Computed values

Within r²SCAN+D3(BJ), an atomically thin sheet of ordered Zr0.75Ti0.25Se2 [Pmm2] (1 layer) is found to have a ⟨dNN⟩ of 2.560 angstrom, a vertical distance between the top and bottom atoms of 6.138 angstrom, an a-axis length of 3.739 angstrom and a unit-cell edge length b of 10.50 angstrom.
C49 titanium disilicide [Cmcm] was studied in DFT-PBEsol, where its electronic DOS in a window of about ±0.4 eV centered on the Fermi energy equals 0.285 states/eV per atom.
Within DFT-PBE, BaCaW2O8 [I-4] is found to have a mh* (harmonic average over directions) of 2.658 m0 and a formation energy referenced to the I41/a phases of CaWO4 and BaWO4 of 35.32 meV per atom.
Cd substituting for Al (site 1 of 5) in NbWAl10 [P312] (10% Cd) was studied in SCAN, where its electronic DOS in a window of about ±0.4 eV centered on the Fermi energy equals 0.436 states/eV per atom.
The (001) surface of NaReO4 [I41/a] (5.8 Å film) was studied in HSE06@PBE, where its computed band gap equals 5.41 eV.
Within DFT-r2SCAN, the (001) surface of HfGeO4 (hafnium germanate) [I41/a] (7.9 Å film) is found to have an electron affinity of 3.91 eV.
A slab cut parallel to the (10-10) plane of BaTaS3 (about 12 Å thick) was studied in DFT-PBE, where its workfunction equals 3.05 eV.
Experimentally, bulk TaP (I41md) has a band gap of 0 eV (metallic, no gap). Within RPBE, the (11-20) surface of TaP [P-6m2] (13.1 Å film) is found to have a computed band gap of 0.00 eV.